First-principles data

crystal  space group  method  volume [Å³/atom]  lab value
Pd7Au  Fm-3m  r2SCAN meta-GGA  15.3  -
SrLaCuGaO5  Cc  r2SCAN+rVV10  13.5  -
CsP3O8  P-3  r2SCAN+rVV10  13.6  -
NaV2O4  Pmmn  HSE06 hybrid DFT  12.0  NaV2O4 (C2/c): volume = 11.58 Å³/atom (293 K, diffraction)
ordered BeTe0.75Se0.25  P-4m2  r2SCAN+rVV10  21.0  -
Sc8HfN6  R-3  r2SCAN meta-GGA  14.1  -
CuPdF4  C2/m  r2SCAN meta-GGA  12.8  -
chalcopyrite LiInSe2  -  r2SCAN+rVV10  25.9  -
delafossite CuScO2  R-3m  r2SCAN+U  12.8  volume = 12.75 Å³/atom (diffraction)
Sc2Cu3Si  P6_3/mmc  r2SCAN meta-GGA  14.7  -
Nb5Bi  P4_2/mmc  r2SCAN meta-GGA  19.0  -
Bi2SeS2  R-3m  r2SCAN+rVV10  27.2  -
La3In5O12  Ia-3d  r2SCAN meta-GGA  14.9  -
Li2Nb4O11  R-3c  r2SCANh  11.9  -
ordered Sc4.5Al1.5N  P-3m1  r2SCAN meta-GGA  18.5  -
HgPd2Te3  P-3m1  DFT (PBEsol)  23.9  -
Li2CoTi3(PO4)6  R3  r2SCAN+U  12.2  -
Rb2Sb3Te6  C2/m  r2SCAN+rVV10  38.5  -
CaNb2O6  Cmcm  HSE06 hybrid DFT  12.9  CaNb2O6 (Pbcn): volume = 12.41 Å³/atom (diffraction)
MgTiF6  R-3  r2SCAN+rVV10  12.3  -
KInCr2O8  R-3  r2SCAN meta-GGA  14.3  -
PbFCl-type SrClF  -  r2SCAN meta-GGA  19.8  volume = 19.74 Å³/atom (diffraction)
cubic LaAlO3  Pm-3m  r2SCAN meta-GGA  10.9  volume = 11.11 Å³/atom (diffraction)
Fe4CoGe  P4/mmm  r2SCAN meta-GGA  12.0  -
Y3Co2Ge3  Cmcm  DFT (PBEsol)  18.4  -
La4Rh2Br3  P-3m1  r2SCAN+D4  30.4  -
InSbTe3  R3m  r2SCAN+rVV10  32.1  -
SrIr2GaSi  P4/nmm  r2SCAN meta-GGA  18.1  -
Ba2CdTe3  Pnma  r2SCAN+rVV10  37.4  volume = 37.20 Å³/atom (293 K, diffraction)
LaTaO4  Pbcm  r2SCAN+rVV10  13.7  LaTaO4 (Cmc21): volume = 13.63 Å³/atom (diffraction)
ScTe5  P2_1/c  r2SCAN meta-GGA  38.6  -
SbTeSe4  P2/m  r2SCAN+rVV10  27.0  -